Simulation summary

Crystal  Space group  System  Functional  Remark  Result  experiment
cubic SrZrO3  -  -  LDA  -  polycrystalline shear modulus in the Voigt-Reuss-Hill approximation 102.1 GPa; VRH Young's modulus 257.4 GPa; elastic modulus C11 387.9 GPa; elastic modulus C12 75.01 GPa; elastic modulus C44 76.18 GPa  SrZrO3 (perovskite, Pnma): Young's modulus = 170 GPa
Ag1 O1 Se1 Y1  R3m  -  SevenNet-0 (machine-learned potential)  without LO-TO splitting  highest Γ-point phonon frequency 290 cm^-1  -
Bi2 Ge2 Se2 Te3  Cm  -  MACE-MPA-0 (machine-learned potential)  without LO-TO splitting  highest Γ-point phonon frequency 162 cm^-1  -
Al2 C4 Hf3 Nb3  P-3m1  -  LDA  -  near-Fermi-level density of states (DOS, window half-width ≈ 0.4 eV) 0.321 states/eV per atom  -
ordered Hg0.5Zn0.5S  P6_3mc  P3m1 order with 50% unlike pairs  GGA-PBEsol  -  average volume per atom 22.2 Å³ per atom  -
2H-InAs  -  -  HSE06  -  computed Eg 0.25 eV  InAs (wurtzite, P63mc): band gap = 0.44 eV (nanostructure, 300 K, polarized photocurrent spectroscopy)
ordered Si0.5Ge0.5  Imm2  -  GFN1-xTB (tight binding)  -  computed smallest direct gap 0.719 eV  -
CaCu5-type LaNi5  -  +1.5% biaxial strain in the (11-20) plane  PET-OMat-S (machine-learned potential)  -  average volume per atom 14.4 Å³ per atom  unstrained LaNi5 (P6/mmm): volume = 14.42 Å³/atom (diffraction)